Simulation summary

| formula | space group | system | method | result | experiment |
|---|---|---|---|---|---|
| BP | Fmm2 | - | PBE+D3(BJ) | ΔH_f 0.0 eV atom⁻¹ | BP (F-43m): formation enthalpy -115.5 kJ/mol, or -0.5984 eV/atom (298 K, fluorine combustion calorimetry) |
| AgCu3Ni2Sn2 | Amm2 | P = 16 GPa | PBEsol | D(E) averaged from about 0.2 eV below to about 0.2 eV above E_F 0.404 states/eV per atom | - |